DFT results

With GW (G0W0@HSE06), we obtain for rhombohedral AlInMg3S6 (R3m, no. 160) a calculated minimum direct band gap of 2.039 eV. Calculations on monoclinic AuBr2ClK4 (P2/m, no. 10) (lattice parameters set to Rb4AuBr2Cl values) with RS-DDH yield a calculated minimum direct band gap of 5.264 eV. Calculations on Al2ZrO5 (Cmcm) with HSE06 yield a calculated minimum direct band gap of 6.640 eV. With LAK, we obtain for trigonal AlO3Pb (P-31m, no. 162) a calculated minimum direct band gap of 0.759 eV. With HSEsol, we obtain for hexagonal BiLiNa2 (P63/mmc, no. 194) a calculated minimum direct band gap of 0.479 eV. Calculations on Nb2O5 (C2/m) with DD-r2SCANH yield a calculated minimum direct band gap of 5.230 eV. In experiments on Nb2O5 (orthorhombic, Pbam), the band gap is 3.5 eV. With DD-RSH-CAM, we obtain for monoclinic Cd2HfO4 (C2/m, no. 12) (+0.75% isotropic strain within the (001) plane) a calculated minimum direct band gap of 4.309 eV. With r²SCAN, we obtain for tetragonal GeMg4Se5 (I4/m, no. 87) a calculated minimum direct band gap of 1.479 eV. Calculations on tetragonal GeMgP2 (P-4m2, no. 115) with HISS+SOC yield a calculated minimum direct band gap of 1.388 eV. Measurements on GeMgP2 (sphalerite, F-43m) find a band gap of 2.0 eV. Calculations on tetragonal H4Lu2S2Sr (I4/mmm, no. 139) (under uniaxial strain of +0.5% in the [100] direction) with PBEsol (remark: doubtful: the gap is so narrow that the bands may be crossed or inverted) yield a calculated minimum direct band gap of 1.600 eV. Calculations on MgHg2Zn2Te5 (R3m) (on the lattice of CdHg2Zn2Te5) with HSE06 yield a calculated minimum direct band gap of 1.026 eV. Calculations on orthorhombic AgAuBaTe2 (Cmme, no. 67) with B1WC yield a calculated minimum direct band gap of 1.542 eV. With DD-r2SCANH, we obtain for rhombohedral Al4C3 (R-3m, no. 166) (under uniaxial strain of -4.5% in the [1-100] direction) a calculated minimum direct band gap of 2.988 eV. With HSE06, we obtain for cubic Ca3F8Pb (Pm-3m, no. 221) a calculated minimum direct band gap of 7.092 eV. Calculations on orthorhombic BaO4PbSn (Cmcm, no. 63) with HSE06 yield a calculated minimum direct band gap of 4.067 eV. With PBEsol, we obtain for weberite O7Sb2Sr2 (-2.4% isotropic strain within the (001) plane) a calculated minimum direct band gap of 2.200 eV. Calculations on tetragonal AlGaN2 (P-4m2, no. 115) with HSE06 yield a calculated minimum direct band gap of 4.106 eV. Calculations on In3AlS6 (Cm) with mTASK yield a calculated minimum direct band gap of 2.043 eV. Calculations on tetragonal P2PbZn (I-42d, no. 122) (lattice parameters set to ZnSnP2 values) with HSE06 yield a calculated minimum direct band gap of 0.806 eV. Calculations on trigonal HfS6SnZr (P312, no. 149) (lattice parameters set to HfZrSnSe6 values) with HSE06+D3(BJ) yield a calculated minimum direct band gap of 1.589 eV. With r²SCAN, we obtain for BaCaHgF6 (Imm2) a calculated minimum direct band gap of 3.645 eV. Calculations on MgAl2O4 spinel (Fd-3m) (-2% biaxial strain in the (110) plane) with HSE06 yield a calculated minimum direct band gap of 7.340 eV. With HSE06, we obtain for GeSSe (P21/m) a calculated minimum direct band gap of 0.815 eV. Calculations on trigonal Li2NaP2Y (P-3m1, no. 164) (lattice parameters set to NaLi2AcP2 values) with PBEsol+SOC yield a calculated minimum direct band gap of 1.295 eV. Calculations on monoclinic BiInNa2Se4 (P2/m, no. 10) with HSE12s yield a calculated minimum direct band gap of 2.046 eV and a harmonic mean of the directional hole effective masses of 0.671 m_e. Calculations on cubic KLi2Sb (Fm-3m, no. 225) with LDA yield a calculated minimum direct band gap of 1.687 eV. Calculations on In4As3Sb (P-4m2) with HSE06 yield a calculated minimum direct band gap of 0.224 eV. With evGW@r2SCAN, we obtain for α-SrSiO3 (C2/c) a calculated minimum direct band gap of 7.955 eV. Calculations on scheelite-type CaMoO4 (I41/a, no. 88) (+3% [110] uniaxial strain, lateral dimensions fixed) with MGGAC yield a calculated minimum direct band gap of 4.136 eV. Measurements on unstrained CaMoO4 (I41/a) find a band gap of 4.76 eV (single crystal, optical absorption edge). With HSE06, we obtain for monoclinic CaO4Sr (C2, no. 5) a calculated minimum direct band gap of 5.634 eV. Calculations on trigonal MgSe4Zn3 (P3m1, no. 156) (lattice parameters set to MgZn3S4 values) with GW (G0W0@r2SCAN) yield a calculated minimum direct band gap of 3.550 eV. With r2SCAN+SOC, we obtain for triclinic Ba2Ga2NbO10Ta (P-1, no. 2) (+1.2% isotropic strain within the (001) plane) a calculated minimum direct band gap of 3.696 eV.